* In4As3PS4 (Cm): PBEsol lattice parameter a 7.911 Å, unit-cell parameter b 7.610 Å, cell parameter along the c axis 9.059 Å, density ρ 5.548 g/cc, mean distance to the closest neighbouring atom 2.522 Å, β (conventional cell) 112.2 degrees
* MgCdZn3Se5 (Imm2): HSE06 lattice parameter a 4.113 Å, unit-cell parameter b 4.113 Å, cell parameter along the c axis 29.34 Å, density ρ 4.869 g/cc, mean distance to the closest neighbouring atom 2.503 Å
* Ir2Co7Ni (P3m1, trigonal), external pressure of 20 GPa: PBEsol lattice parameter a 2.511 Å, cell parameter along the c axis 19.48 Å, density ρ 13.35 g/cc, mean distance to the closest neighbouring atom 2.389 Å
* MnCoO4 (P21, monoclinic): rVV10 (remark: doubtful) lattice parameter a 2.862 Å, unit-cell parameter b 8.802 Å, cell parameter along the c axis 4.961 Å, density ρ 4.726 g/cc, mean distance to the closest neighbouring atom 1.899 Å, β (conventional cell) 90.23 degrees
* Al5Sb3Se3 (Pmm2, orthorhombic), ε_[010] = +2.4%, uniaxial: HSE06 lattice parameter a 4.161 Å, unit-cell parameter b 12.75 Å, cell parameter along the c axis 5.971 Å, density ρ 3.862 g/cc, mean distance to the closest neighbouring atom 2.476 Å, shortest Se–X distance (X in the first shell) 2.331 Å
* Ni3In2Bi (P6/mmm, hexagonal): r²SCAN lattice parameter a 5.307 Å, cell parameter along the c axis 4.350 Å, density ρ 9.621 g/cc, mean distance to the closest neighbouring atom 2.656 Å, shortest Bi–X distance (X in the first shell) 2.654 Å, longest Bi bond length in the first coordination shell 2.654 Å
* BaSrTl4S4 (P2/m, monoclinic): r²SCAN+rVV10 lattice parameter a 7.472 Å, unit-cell parameter b 4.302 Å, cell parameter along the c axis 9.637 Å, density ρ 6.498 g/cc, mean distance to the closest neighbouring atom 2.967 Å, β (conventional cell) 105.0 degrees
* Ta5Mn4Ni (P4/mmm, tetragonal): r²SCAN lattice parameter a 3.051 Å, cell parameter along the c axis 15.20 Å, density ρ 13.88 g/cc, mean distance to the closest neighbouring atom 2.633 Å, shortest Ta–X distance (X in the first shell) 2.621 Å, longest Ta bond length in the first coordination shell 2.652 Å
* Ti4Rh4Sb3As (P-43m, cubic): HSE06 lattice parameter a 6.011 Å, density ρ 7.976 g/cc, mean distance to the closest neighbouring atom 2.586 Å
* coesite (silica) (C2/c, monoclinic): r²SCAN lattice parameter a 7.149 Å, unit-cell parameter b 12.40 Å, cell parameter along the c axis 7.137 Å, density ρ 2.899 g/cc, mean distance to the closest neighbouring atom 1.611 Å, β (conventional cell) 119.5 degrees; vs experiment: a = 7.146, b = 12.392, c = 7.178 Å (single crystal, single-crystal X-ray diffraction, on the paper's own axes), density = 2270 kg/m³ (α tridymite)
* WMoC (Pca21, orthorhombic), ε_[001] = +1.6%, uniaxial: r²SCAN lattice parameter a 6.057 Å, unit-cell parameter b 4.695 Å, cell parameter along the c axis 5.297 Å, density ρ 12.87 g/cc, mean distance to the closest neighbouring atom 2.105 Å, shortest C–X distance (X in the first shell) 2.102 Å
* Na4CdAs2 (R-3m, rhombohedral): HSE06 lattice parameter a 5.134 Å, cell parameter along the c axis 26.39 Å, density ρ 2.930 g/cc, mean distance to the closest neighbouring atom 2.778 Å, shortest As–X distance (X in the first shell) 2.490 Å, longest As bond length in the first coordination shell 2.490 Å
* Nb2Pt3 (P3m1, trigonal), external pressure of 12 GPa: r²SCAN lattice parameter a 2.799 Å, cell parameter along the c axis 22.93 Å, density ρ 16.47 g/cc, mean distance to the closest neighbouring atom 2.734 Å, Nb-site bond length averaged over the 12 nearest neighbours 2.809 Å
* La3Fe2Ge4 (C2/m, monoclinic): PBEsol lattice parameter a 11.23 Å, unit-cell parameter b 4.226 Å, cell parameter along the c axis 8.157 Å, density ρ 7.348 g/cc, mean distance to the closest neighbouring atom 2.587 Å, β (conventional cell) 107.1 degrees
* C16H30Si2 (P-1), at 0.5 GPa: r²SCAN+D3(BJ) (remark: doubtful: two programs disagree under rVV10) lattice parameter a 6.047 Å, unit-cell parameter b 8.645 Å, cell parameter along the c axis 8.730 Å, ΔV/V_0 -5.428 %; vs experiment: C16H30Si2 (P-1): a = 6.363, b = 8.963, c = 9.157 Å (single crystal, 178 K, single-crystal X-ray diffraction, on the paper's own axes)
* Bi6O8S (R-3, rhombohedral), external pressure of 10 GPa: PBEsol lattice parameter a 6.471 Å, cell parameter along the c axis 18.81 Å, density ρ 10.33 g/cc, mean distance to the closest neighbouring atom 2.217 Å, shortest Bi–X distance (X in the first shell) 2.145 Å, longest Bi bond length in the first coordination shell 2.418 Å
* NbCrPt6 (P4/mmm, tetragonal): PBEsol lattice parameter a 3.919 Å, cell parameter along the c axis 7.813 Å, density ρ 18.21 g/cc, mean distance to the closest neighbouring atom 2.762 Å
* CrPt5P (P4/mmm, tetragonal), collinear AFM, moments changing sign from one (001) plane to the next: PBEsol lattice parameter a 3.894 Å, cell parameter along the c axis 6.844 Å, density ρ 16.93 g/cc, mean distance to the closest neighbouring atom 2.520 Å
* LaNiRuGe2 (I-4m2, tetragonal): PBEsol lattice parameter a 4.066 Å, cell parameter along the c axis 10.65 Å, density ρ 8.375 g/cc, mean distance to the closest neighbouring atom 2.563 Å
* Sc4AsTe4 (C2/m, monoclinic): r²SCAN lattice parameter a 13.59 Å, unit-cell parameter b 4.058 Å, cell parameter along the c axis 10.04 Å, density ρ 5.315 g/cc, mean distance to the closest neighbouring atom 2.820 Å, β (conventional cell) 120.2 degrees
* plutonium trifluoride (P63/mmc, hexagonal): PBEsol lattice parameter a 4.070 Å, cell parameter along the c axis 7.110 Å, density ρ 9.800 g/cc, mean distance to the closest neighbouring atom 2.342 Å, shortest F–X distance (X in the first shell) 2.340 Å, longest F bond length in the first coordination shell 2.646 Å; vs experiment: a = 4.095, c = 7.254 Å (LaF3 type (tysonite)), density = 9.488 g/cm³
* LaTiP2 (R-3m, rhombohedral): r²SCAN lattice parameter a 3.854 Å, cell parameter along the c axis 19.29 Å, density ρ 4.993 g/cc, mean distance to the closest neighbouring atom 2.669 Å
* Ga4TiO8 (C2/m, monoclinic), external pressure of 6 GPa: r²SCAN lattice parameter a 11.99 Å, unit-cell parameter b 3.015 Å, cell parameter along the c axis 9.468 Å, density ρ 5.359 g/cc, mean distance to the closest neighbouring atom 1.861 Å, shortest O–X distance (X in the first shell) 1.815 Å
* Ba2NbIrO6 (Fm-3m, cubic): PBEsol lattice parameter a 8.068 Å, density ρ 8.294 g/cc, mean distance to the closest neighbouring atom 2.168 Å
* Mn4AlC2As (P-6m2, hexagonal), magnetic ordering: ferromagnetic: r²SCAN lattice parameter a 2.962 Å, cell parameter along the c axis 11.97 Å, density ρ 6.308 g/cc, mean distance to the closest neighbouring atom 2.146 Å
* body-centered cubic silver, external pressure of 10 GPa: r²SCAN lattice parameter a 3.182 Å, density ρ 11.12 g/cc, mean distance to the closest neighbouring atom 2.756 Å, shortest Ag–X distance (X in the first shell) 2.756 Å, longest Ag bond length in the first coordination shell 2.756 Å, ΔV/V_0 -7.641 %; vs experiment: Ag (Fm-3m) at ambient pressure: density = 10.5 g/cm³ (bulk)
* C9H9ClO3 (P21): r²SCAN+D3(BJ) lattice parameter a 6.219 Å, unit-cell parameter b 6.910 Å, cell parameter along the c axis 10.48 Å, density ρ 1.527 g/cc, mean distance to the closest neighbouring atom 1.160 Å, β (conventional cell) 104.3 degrees; vs experiment: a = 6.377, b = 6.972, c = 10.514 Å (122 K, on the paper's own axes)
* C6H2Cl2O4 (P21/c): HSE06+D3 lattice parameter a 7.631 Å, unit-cell parameter b 5.448 Å, cell parameter along the c axis 10.41 Å, density ρ 1.949 g/cc, mean distance to the closest neighbouring atom 1.255 Å, β (conventional cell) 124.7 degrees; vs experiment: a = 7.534 Å (single crystal, 100 K, single-crystal X-ray diffraction, on the paper's own axes)
* NbW4CrN6 (P-6m2), spins ferromagnetic: r²SCAN lattice parameter a 2.882 Å, cell parameter along the c axis 17.05 Å, density ρ 13.05 g/cc, mean distance to the closest neighbouring atom 2.161 Å
* Au2Ag6Sb (Immm, orthorhombic): r²SCAN lattice parameter a 3.028 Å, unit-cell parameter b 8.771 Å, cell parameter along the c axis 12.42 Å, density ρ 11.71 g/cc, mean distance to the closest neighbouring atom 2.865 Å
* C9H6FeO8 (P-1): r²SCAN+D3(BJ) (remark: doubtful) lattice parameter a 6.305 Å, cell parameter along the c axis 10.63 Å
* Ti5Pt4Au (P4/mmm, tetragonal): r²SCAN lattice parameter a 2.823 Å, cell parameter along the c axis 19.48 Å, density ρ 13.01 g/cc, mean distance to the closest neighbouring atom 2.773 Å